Simulation summary

LDA gives Ge3O8Ti (space group Immm, orthorhombic) a calculated energy gap of 1.46 eV.

PBEsol predicts that KLiNb2O6 (space group C2) (+2.4% biaxial strain in the (001) plane) has an elastic strain energy of 9.774 meV/atom and an avg. in-plane stress (+ = tension) of 4.997 GPa.

PBEsol predicts that TiPt3Si4 (space group Pm) has a density of states within about 0.2 eV of the Fermi energy of 0.555 states/eV per atom.

PET-OMAD-S (machine-learned potential) gives PdHfO3 (space group R-3) (+1% uniaxial strain along [0001]) an elastic strain energy of 0.376 meV/atom and an axial stress under uniaxial loading (tensile positive) of 0.956 GPa.

LDA predicts that a two-dimensional (2D) nanosheet of cadmium chloride has a lowest ω_opt(Γ) (< 0 if imaginary) of 130.7 cm^-1.

PBE predicts that BaCaH18Re2 (space group P-3m1, trigonal) (uniaxial strain ε = +1.2% along [0001]) has a m_e* of 1.56 m_0.

PBEsol gives Fe2Co (space group R32) (-0.75% biaxial strain in the (0001) plane) a volume per atom of 9.7 A^3/atom.

PET-MAD-S 1.6 (machine-learned potential) gives Mg3ZnO4 (space group Pmmm) (-1% uniaxial strain along [100]) a volume per atom of 9.3 A^3/atom.

PBE gives wurtzite boron nitride (+2.4% biaxial strain in (0001), no Poisson relaxation) (remark: without LO-TO splitting) an ω_max(Γ) of 1081 cm^-1. When unstrained BN (hexagonal layered (h-BN), P63/mmc) is measured, the highest zone-centre phonon is 1365 cm⁻¹ (powder, Raman spectroscopy).

MACE-MPA-0 (machine-learned potential) predicts that Al2CoLi (space group Fm-3m, cubic) has an E_form of -0.40 eV atom⁻¹.

PBEsol predicts that CuGaO8W2 (space group P2, monoclinic) (+3% biaxial strain in (001), no Poisson relaxation) has a mean NN distance of 1.893 Å, a shortest W–X distance (X in the first shell) of 1.818 Å and a d_max from W to its first coordination shell of 2.066 Å.

MACE-MPA-0 (machine-learned potential) predicts that ordered Mg0.5Zn0.5O (space group Cm, monoclinic) has an E_form of -2.17 eV atom⁻¹.

vdW-DF-cx predicts that Cl4FeNi (space group C2/m, monoclinic) has a total magnetic moment per atom of 1.00 μ_B/atom.

LDA predicts that CIn2S (space group R3m, rhombohedral) (-1% (0001) biaxial strain) has a volume per atom of 19.8 A^3/atom.

PBE predicts that B2CoNi (space group P2_1/m, monoclinic) has an E_form of -0.32 eV atom⁻¹.

SevenNet-0 (machine-learned potential) predicts that HfO8Si3 (space group R3m, rhombohedral) has an E_form of -2.93 eV atom⁻¹.

LDA predicts that Mo2NbS8Ta (space group P-6m2, hexagonal) (remark: doubtful) has a density of states within about 0.4 eV of the Fermi energy of 0.341 states/eV per atom.

LDA predicts that ordered Sn0.5Ge0.5 (space group P6_3mc, hexagonal) has a mass per unit volume of 5.727 g/cm3, a mean NN distance of 2.618 Å, a lattice constant a of 4.269 Å, a c lattice constant of 7.029 Å and a Sn-site bond length averaged over the 4 nearest neighbours of 2.622 Å.

PBEsol gives InGaAl2O6 (space group R3) a lattice constant a of 5.021 Å, a c lattice constant of 13.34 Å, a mass per unit volume of 5.720 g/cm3 and a mean NN distance of 1.911 Å.

MS2 gives zirconium germanate (space group P-4m2, tetragonal) a volume per atom of 10.6 A^3/atom. When ZrGeO4 (I41/a) is measured, the volume is 10.41 Å³/atom (diffraction).

PBE+U predicts that O6PbSrTi2 (space group Imm2, orthorhombic) (uniaxial strain ε = +1.5% along [001]) has a m_e* of 0.91 m_0.

LDA predicts that L10 AuCu (space group P4/mmm, tetragonal) (+0.5% (001) biaxial strain) (remark: without LO-TO splitting) has an ω_max(Γ) of 210 cm^-1.

MACE-MPA-0 (machine-learned potential) gives O5TiW (space group Amm2, orthorhombic) (uniaxial strain ε = +0.8% along [010]) an elastic strain energy of 0.703 meV/atom and an axial stress under uniaxial loading (tensile positive) of 2.056 GPa.

r2SCAN gives GeMoSi5W2 (space group Cm, monoclinic) (+3% (001) biaxial strain) a volume per atom of 14.4 A^3/atom.